TlHg2PdBr8 in P-1 was studied in r2SCAN+rVV10, where its effective mass of holes at 12° to the ac-plane normal equals 2.4 m_0, its valence-band hole effective mass at an angle of 8° to the reciprocal axis c* equals 3.7 m_0 and its hole effective mass at 13° from the a axis equals 10 m_0. AgGa2Te3I in Cm was studied in r2SCAN+rVV10, where its effective mass of holes in the b direction equals 0.22 m_0, its hole effective mass along the c axis equals 1.3 m_0 and its mh* normal to the bc plane equals 22 m_0. NiIr2Ge4 in C2/m was studied in r²SCAN, where its unscreened Drude plasma frequency ħω_p equals 3.91 eV, its minimum Drude plasma frequency over polarization directions equals 2.84 eV, its first (lowest) plasmon energy equals 19.52 eV, its total solar absorptance of an opaque surface equals 48 %, its daylight transmission at 10 nm thickness equals 25 % and its spectral extent of optical hyperbolicity equals 0.00 eV. LiSr6Tl in I4/mmm was studied in r²SCAN, where its Vzz(Tl) equals 7.95 ×10²¹ V/m² and its EFG asymmetry parameter η at the Tl site equals 0.00. C8H8ClN3S in P-1 was studied in r2SCAN+rVV10, where its elastic modulus c45 equals -2.1 GPa, its elastic modulus c46 equals -0.1 GPa and its elastic modulus c56 equals 4.0 GPa. Within HSE, NaTbSeS in R3m (remark: 4f levels left out) is found to have a calculated smallest direct gap of 3.69 eV. Ba2InSi in Amm2 was studied in r²SCAN, where its orbital-resolved DOS at EF for Ba 5d (eV⁻¹ per Ba atom) equals 0.52, its orbital-resolved DOS at EF for In 5s (eV⁻¹ per In atom) equals 0.016, its orbital-resolved DOS at EF for In 5p (eV⁻¹ per In atom) equals 0.65 and its orbital-resolved DOS at EF for Si 3p (eV⁻¹ per Si atom) equals 0.25. BaCuZn2F8 in P-1 was studied in r²SCAN, where its bulk modulus K equals 43 GPa. TlCu5V3O13 in P-1 was studied in r²SCAN, where its V–O nearest-neighbor distance equals 1.66 Å, its Cu–O nearest-neighbor distance equals 1.87 Å and its Tl–O nearest-neighbor distance equals 2.77 Å. Within r2SCAN+rVV10, RaThSb2 in R-3m is found to have a Vzz(Sb) of 1.30 ×10²¹ V/m², an EFG asymmetry parameter η at the Sb site of 0.00, an abs(CQ) for Sb of 17.0 MHz and a position of the highest-frequency peak in the antimony NQR spectrum of 5.11 MHz. Within r²SCAN, titanium pyroarsenate (TiAs2O7) in P21/c is found to have an elastic modulus c44 of 43.8 GPa, an elastic modulus c55 of 33.0 GPa, an elastic modulus c66 of 48.2 GPa, an elastic modulus c15 of -0.3 GPa, an elastic modulus c25 of -8.0 GPa and an elastic modulus c35 of 8.3 GPa. Within r²SCAN, YAu4Sn2 in R-3m is found to have an absorptive part of the interband relative permittivity at 3 eV of 8.6 and an absorptive part of the interband relative permittivity at 5 eV of 6.6. Within r²SCAN, MgRhP in P-62m is found to have a real permittivity ε′ at 633 nm of 2.6 and an ε2 at 633 nm of 14. Sr2AgIn3Sn4 in P-4m2 was studied in r²SCAN, where its calculated energy gap including spin-orbit interaction equals 0.00 eV. Hf2MoAg in P4/mmm was studied in r²SCAN, where its worst-axis resistivity scaling figure of merit ρ0 × λ equals 11.3 ×10⁻¹⁶ Ω m². CrSnO(BO3) in Pnma was studied in r2SCAN+U, where its electron effective mass me* along the c direction equals 1.2 m_0, its electron effective mass along [100] equals 1.6 m_0 and its b-axis electron effective mass equals 1.6 m_0. YIrGa4Al in P4/mmm was studied in r²SCAN, where its orbital-resolved DOS at EF for Y 4d (eV⁻¹ per Y atom) equals 0.30, its orbital-resolved DOS at EF for Ir 5d (eV⁻¹ per Ir atom) equals 0.30, its orbital-resolved DOS at EF for Ga 4s (eV⁻¹ per Ga atom) equals 0.045, its orbital-resolved DOS at EF for Ga 4p (eV⁻¹ per Ga atom) equals 0.19 and its orbital-resolved DOS at EF for Al 3p (eV⁻¹ per Al atom) equals 0.20. Tl2CaP4O12 in I-4 was studied in r2SCAN shifted to the HSE06 gap, where its photon energy at which the direct absorption coefficient reaches 1 μm⁻¹ equals 5.87 eV, its calculated absorption threshold measured from the band-gap energy equals 0.32 eV, its photon energy at which the direct absorption coefficient reaches 10 μm⁻¹ equals 5.88 eV, its direct optical absorption coefficient α at λ = 589 nm equals 0.00 per μm and its theoretical maximum power conversion efficiency of a 0.5 μm thick solar cell from direct absorption equals 0.0 %. Within r²SCAN, Ag5ZnF8 in I-4 is found to have a Vzz(Zn) of 9.48 ×10²¹ V/m², an EFG asymmetry parameter η at the Zn site of 0.00, an abs(CQ) for Zn of 28.0 MHz and a position of the highest-frequency peak in the zinc NQR spectrum of 8.39 MHz. Within r²SCAN, Cr3RuN in Pm-3m is found to have a calculated band gap of 0.00 eV. Li2LaYTe4 in P2/m was studied in r2SCAN+SOC, where its VB split-off energy equals 0.85 eV, its magnitude of the valence-band spin splitting equals 0.00 meV, its linear spin-splitting coefficient for holes equals 0.00 eV Å, its spin-orbit-induced spin splitting in the conduction band equals 0.00 meV and its spin-splitting strength α in the conduction band equals 0.00 eV Å. MgCO3 in P321 was studied in r²SCAN, where its cell volume per atom equals 9.4 Å^3/atom. When MgCO3 (R-3c) is measured, the volume is 9.29 Å³/atom (diffraction). CaCrO3 in C2/c was studied in r2SCAN+U, where its average volume of calcium atoms by Bader partitioning equals 11.1 Å3, its average volume of chromium atoms by Bader partitioning equals 6.6 Å3 and its average volume of oxygen atoms by Bader partitioning equals 11.6 Å3. KNaSc2Cl8 in P2/m was studied in r2SCAN+rVV10 shifted to the HSE06 gap, where its static refractive index n(0) equals 1.74, its ion-clamped dielectric constant equals 3.03, its refractive index at 589 nm equals 1.77, its optical birefringence (λ → ∞) equals 0.105, its birefringence Δn at 589 nm equals 0.120 and its Abbe number Vd equals 30. MnNi3 in C2/m was studied in r²SCAN, where its Mn 3d orbital occupancy per atom equals 5.7, its occupied Mn 3d band centre relative to EF equals -2.62 eV, its Ni 3d orbital occupancy per atom equals 8.8 and its occupied Ni 3d band centre relative to EF equals -2.21 eV. C18H8BrClF2O3 in P-1 was studied in r2SCAN+rVV10, where its hole effective mass at 2° from the a axis equals 6.0 m_0 and its effective mass of holes at 8° to the ac-plane normal equals 37 m_0. Cr2NiPd8 in C2/m was studied in r²SCAN, where its magnetic moment equals 0.00 μB/atom. Ca2PdScO6 in P21/c was studied in r²SCAN, where its magnetic moment equals 0.10 μB/atom. Within r2SCAN+rVV10, AcIn2PuTe4 in P2/m is found to have a mh at 3° to [001] of 0.38 m_0, an effective mass of holes in the b direction of 0.57 m_0 and a hole effective mass at 3 degrees from the direction perpendicular to the bc plane of 0.65 m_0. Within HSE, neodymium(III) sulfide (Nd2S3) in Pnma (remark: 4f levels left out) is found to have a calculated smallest direct gap of 1.53 eV. Measurements on Nd2S3 (γ, Th3P4-defect structure, I-43d) find an optical gap of 3.0 eV (approximate value, optical absorption). CaZn2GaAl in I-4m2 was studied in r²SCAN, where its density of states at the Fermi energy equals 0.34 per eV per atom. Within r²SCAN, MgRu5Al6 in Immm is found to have a lightness (L*) of 76, an a* (CIELAB colour) of 2, a CIE 1976 b* coordinate of 5 and a CIELAB chroma C* of 5.